GaNi16Ca2 (11-23) surface in R3m / r2SCAN meta-GGA / surface energy σ: 1.85 J m⁻²
InSiTe3 in P-31m, Te vacancy / the study of a defect in DD-RSH-CAM (with r2SCAN+rVV10's lattice and size correction) / DD-RSH-CAM energy separation between the deepest tellurium vacancy level and the closer band edge: 0.37 eV / donor ionisation energy E_C − E_D calculated with DD-RSH-CAM: 0.69 eV
corundum-type indium(III) oxide in R-3c / r2SCANh / magnetization M: 0.00 μB/atom
Pd2Sr3P3 (001) surface in Cmcm / r2SCAN meta-GGA / surface energy σ: 0.77 J m⁻²
MoZrGe (210) surface in Pnma / the study of adsorption in HSE06+D4 (starting from r2SCAN's structures) / adsorption energy ΔE_H calculated with HSE06+D4: -1.25 eV / ΔE_ads(OH) at the HSE06-D4 level: -1.74 eV / difference in adsorption energies (H minus OH) at the HSE06-D4 level: 0.49 eV
Sr3Rh2Sn7 in Cmmm, (131) surface / r2SCAN meta-GGA / surface energy σ: 0.71 J m⁻²
diplatinum silicide in I4/mmm / r2SCAN meta-GGA / mean atomic volume: 15.4 Å3/atom; vs lab value: volume 15.49 Å³/atom (diffraction)
Mg2SbN3 in Cmcm / HSE06+D3 / calculated VBM–CBM gap: 2.82 eV
PrPt4B in P6/mmm, (0001) surface / r2SCAN meta-GGA / surface energy σ: 1.57 J m⁻²
BaLa3Sc4O12H in Pm / HSE06 hybrid DFT / E_form: -3.38 eV per atom
Mn3Ge5Br16 in Cm, (20-1) surface / r2SCAN meta-GGA (remark: perhaps lowered by a distortion) / surface energy σ: 0.09 J m⁻²
Mn2BaP2 in I4/mmm / r2SCAN meta-GGA / crystal density: 4.82 g/cm3 / energy relative to the most stable decomposition products: -225 meV atom⁻¹ / E_coh per atom: 4.10 eV per atom
Bi2ZnTi4 (100) surface in I4/mcm / r2SCAN+rVV10 / work function: 3.92 eV
rhodium diarsenide in P2_1/c / HSE06 hybrid DFT / calculated VBM–CBM gap: 0.72 eV; vs lab value: optical gap 1.15 eV (300 K, direct)
CoZn23Cd8Te32 in P-42m / r2SCAN+rVV10 / maximum on-site magnetic moment: 2.34 μB / saturation magnetization: 0.00 T / energy change from FM to the most stable non-FM ordering: -4 meV per magnetic atom
SiN2 in Pa-3, substitutional As impurity at the Si site / r2SCAN, against HSE06's band edges / donor ionization energy: 2.64 eV / acceptor charge transition level referenced to the VBM: 4.35 eV / trap depth of the deepest defect level, relative to the nearest band edge: 2.64 eV
BaMn2O4 in P21/c, (102) surface / r2SCAN+rVV10 / IP: 4.18 eV
Rh3Cu2Sb in P-62m, (11-21) surface, sites: 2 / RPA, on RPBE's structures / CO adsorption energy (RPA): -1.70 eV
Ir4Ba5NaO18 in P1 / r2SCAN meta-GGA / E_form: -1.74 eV per atom
RhNiSb6 (10-1) surface in C2/m, spin polarisation off / DFT (PBEsol) / work function: 4.61 eV
Hg3ZnS4 in P-43m / HSE06 hybrid DFT / calculated VBM–CBM gap: 1.04 eV
Heusler AlNbCo2 (111) surface / r2SCAN meta-GGA / surface energy σ: 2.99 J m⁻²
Li12Fe4H4P7O32N in P1 / r2SCAN+U / maximum on-site magnetic moment: 3.46 μB / saturation magnetization: 0.00 T / energy change from FM to the most stable non-FM ordering: -2 meV per magnetic atom
zinc-blende beryllium polonide in F-43m / derived from a search for surface states (r2SCAN) / surface-to-bulk band gap ratio (semilocal DFT): 83 %